When sodium palladium antimonide (Na$_3$PdSb) [P2$_1$3, cubic] is calculated with HSE06, the calculated energy band gap is 0.00 eV. When VOF3 [P42nm] is calculated with HSE06+D3, the calculated energy band gap is 5.62 eV. We ran HSEsol on TlCaBr3 [Cmcm] and found that its calculated energy band gap is 4.43 eV. We ran HSE06 on rubidium titanium fluoride (Rb$_2$TiF$_6$) [Fm$\bar{3}$m, cubic] and found that its calculated energy band gap is 7.42 eV. When cesium magnesium antimonide (CsMgSb) [P6$_3$/mmc, hexagonal] is calculated with r²SCAN, the calculated energy band gap is 1.24 eV. When LaGaO3 [I4/mcm] is calculated with HSE06, the calculated energy band gap is 4.87 eV. Experimentally, LaGaO3 (Pnma) has a band gap of 4.4 eV. When Li7N2F [Cm] is calculated with r²SCAN, the calculated energy band gap is 1.41 eV. When cubic Cl$_3$GeRb is calculated with HSE06, the calculated energy band gap is 1.12 eV. In experiments on Cl3GeRb (P21/m), the optical gap is 3.9 eV (powder, UV-visible absorption edge). We ran PBE on intermetallic MgAg$_2$In [Fm$\bar{3}$m, cubic] and found that its calculated energy band gap is 0.00 eV. When rubidium potassium iron sulfide (RbKFe$_2$S$_4$) [P$\bar{4}$m2, tetragonal] is calculated with r²SCAN, the calculated energy band gap is 0.74 eV. When BaAl2O4 [R-3] is calculated with r²SCAN, the calculated energy band gap is 3.94 eV. When BaAl2O4 (P63) is measured, the optical gap is 6.5 eV (roughly, at 10 K, by ultraviolet excitation spectroscopy, on a powder). We ran HSE06 on Li5SiN3 [Imm2] and found that its calculated energy band gap is 3.64 eV. When strontium bismuth vanadium oxide (Sr$_2$BiVO$_6$) [Cmc2$_1$, orthorhombic] is calculated with r²SCAN, the calculated energy band gap is 3.35 eV. When GeNaO$_5$Ta [C2/c, monoclinic] is calculated with HSE06, the calculated energy band gap is 5.17 eV. We ran HSE06 on potassium copper oxide (KCu$_3$O$_2$) [P$\bar{3}$m1, trigonal] and found that its calculated energy band gap is 2.72 eV. We ran r²SCAN+U on rubidium manganese fluoride (Rb$_7$Mn$_4$F$_{18}$) [R3m, rhombohedral] and found that its calculated energy band gap is 1.85 eV.